Simulation summary

formula	space group	system	functional	remark	result	measured
Ba2LaIrO6	R-3	-	rSCAN	-	theoretical band gap 0.00 eV	-
indium metal	#221	-	LDA	-	N(E) within ~0.2 eV of E_F 0.505 states/eV per atom; average v_F 13.78 10⁵ m/s	-
yttrium orthoniobate	#65	-	SevenNet-0 (machine-learned potential)	-	cell volume per atom 13.8 A^3/atom	YNbO4 (C2/c): volume = 12.36 Å³/atom (diffraction)
Cd3HgZnSe5	Cc	-	PBEsol	doubtful: the gap is so narrow that the bands may be inverted	electron effective mass 0.03 m₀	-
bismuth nickel oxide	#161	without spin polarization	r2SCAN0	-	theoretical band gap 0.00 eV	BiNiO3 (triclinic distorted perovskite, P-1): band gap = 1.1 eV (powder, soft X-ray emission and absorption)
ordered Zr0.25Ti0.75Si	#6	-3% strain along the [010] axis, no transverse cell relaxation	PBE	-	mean nearest-neighbour (NN) spacing 2.485 Å; minimum first-shell distance around Ti 2.536 Å; longest Ti bond length in the first coordination shell 2.873 Å	-
ordered Hf0.25Ti0.75O2	#10	-	PBE+U	-	harmonic mean of the directional hole effective masses 1.986 m₀	-
Si3Ge2Sn	#156	biaxially strained by -0.5% in the (0001) plane	r2SCAN	-	energy relative to the unstrained structure 0.719 meV/atom; ⟨σ_∥⟩ (tension positive) -0.906 GPa	-
ordered Sn0.5Ge0.5S0.25Se0.75	-	freestanding sheet, biaxial in-plane strain ε = +1%	rev-vdW-DF2	-	energy relative to the unstrained structure 1.093 meV/atom; average in-plane stress (tensile positive) 0.913 N/m	-
K2PtF4	I4/mmm	-	SCAN	doubtful	N(E) within ~0.2 eV of E_F 0.153 states/eV per atom	-
AlNiIrPt	#160	-	SevenNet-l3i5 (machine-learned potential)	-	elastic stiffness constant C11 290.0 GPa; elastic stiffness constant C12 281.6 GPa; elastic stiffness constant C13 158.2 GPa; elastic stiffness constant C33 262.4 GPa; elastic stiffness constant C44 6.08 GPa	-
AgCu3O2	R-3m	-	r2SCAN	-	cell volume per atom 14.2 A^3/atom	-
β-lithium orthophosphate	-	biaxially strained by -0.75% in the (100) plane	PBE	-	ε(0) 5.7	-
ordered Mg0.5Zn0.5O	#31	-	PBE	-	lattice parameter a 3.302 Å; b 5.673 Å; unit cell dimension c 5.243 Å; volumetric mass density 4.115 g/cc; mean nearest-neighbour (NN) spacing 1.990 Å; shortest Zn–X distance (X any atom) 2.002 Å	-
ordered V3Ge0.5Si0.5	#200	-	LAK	-	N(E) within ~0.2 eV of E_F 1.277 states/eV per atom	-
ordered Ge0.25Si0.75O2	#71	biaxially strained by -1.5% in the (001) plane	PBE	-	theoretical band gap 3.39 eV	-